DFT results

## potassium metagallate (Pna2_1)
PBEsol results
volume: 15.3 Å3/atom
experiment: KGaO2 (Pbca): volume 15.07 Å³/atom (diffraction)

## Co3Ga2Al (P4/mmm)
r2SCAN results
single-crystal elastic constant C33: 300.2 GPa
single-crystal elastic constant C44: 138.5 GPa
Poisson's ratio (Hill): 0.275
speed of sound (longitudinal, polycrystalline): 6.428 km/s
v_t (polycrystal): 3.579 km/s
θ_D^el: 526.9 K

## tetragonal barium metaplumbate (I4/mcm), -2% biaxial strain parallel to (100)
PBEsol results
volume: 15.3 Å3/atom
experiment: unstrained BaPbO3 (C2/m): volume 15.47 Å³/atom (diffraction)

## MgCd3Hg2S6 (P3m1)
SevenNet-l3i5+D3(BJ) (machine-learned potential) results
remark: without LO-TO splitting
top zone-centre optical mode: 344 cm⁻¹

## SnPb4S2Te3 (Cm)
PBEsol results
D_calc: 7.813 g cm⁻³
average nearest-neighbor distance ⟨d_NN⟩: 3.054 Å
length of lattice vector a: 7.582 Å
cell length b: 4.379 Å
lattice parameter c: 18.03 Å
β (conventional cell): 98.07 degrees

## K2Li2SeTe (P4mm), uniaxially strained by +2.4% along [110]
LDA results
volume: 25.3 Å3/atom

## AuAlTe2 (I-42d)
HSE06 results
computed minimum vertical band gap: 1.160 eV
directionally averaged hole effective mass (harmonic mean): 0.212 m0

## HfLu2Au (P4/mmm)
r2SCAN+SOC results
volume: 23.2 Å3/atom